At the GGA-PBEsol level, tetragonal Sn2HfO4 in P4_2/mbc shows a heat of formation of -2.22 eV per atom.
According to SevenNet-0+D3(BJ) (machine-learned potential), tetragonal BeCdGeO4 in I-4 (remark: without LO-TO splitting) has a highest optical phonon frequency at Γ of 776 cm⁻¹.
At the B1WC level, triclinic C32H22CuN8O4S4 in P1 shows a net spin moment of 0.01 μB per atom.
At the r²SCAN level, Sc2NiAl4Ge2 in I4/mmm shows a lattice parameter a of 4.027 angstrom, a lattice parameter c of 18.71 angstrom, a calculated density of 4.399 g/cm³ and a mean distance to the closest neighbouring atom of 2.544 angstrom.
According to DD-RSH-CAM, orthorhombic LiAg2Cl3 in Fmmm has a computed band-gap energy of 4.05 eV.
Experiment gives Fe4As5O13 (P-1) a volume of 13.43 Å³/atom (diffraction). According to HISS, schneiderhöhnite (Fe4As5O13) (remark: not the ground state) has a V/N of 13.6 Å^3/atom.
According to r²SCAN, Cu4ZnHgSn2Se4Te4 in Amm2 has a heat of formation of -0.30 eV per atom.
According to r2SCAN+rVV10, monoclinic Sn2PtSe5S in Cm has a computed band-gap energy of 0.81 eV.